We ran PBEsol on Ir1 W1 (space group P4/mmm) and found that its cell volume per atom is 14.7 Å3/atom. Experimentally, Ir1 W1 (Pmma) has a volume of 14.78 Å³/atom (diffraction).
We ran rVV10 on a nanosheet of Br1 I1 Sc1 (space group P2_1/m) (2-layer) (remark: doubtful: the cells may differ in a second way, such as a distortion that only some of them made, so their differences needn't come from the stated change) and found that its electronic DOS in a window of about ±0.2 eV centered on the Fermi energy is 0.750 states/eV per atom.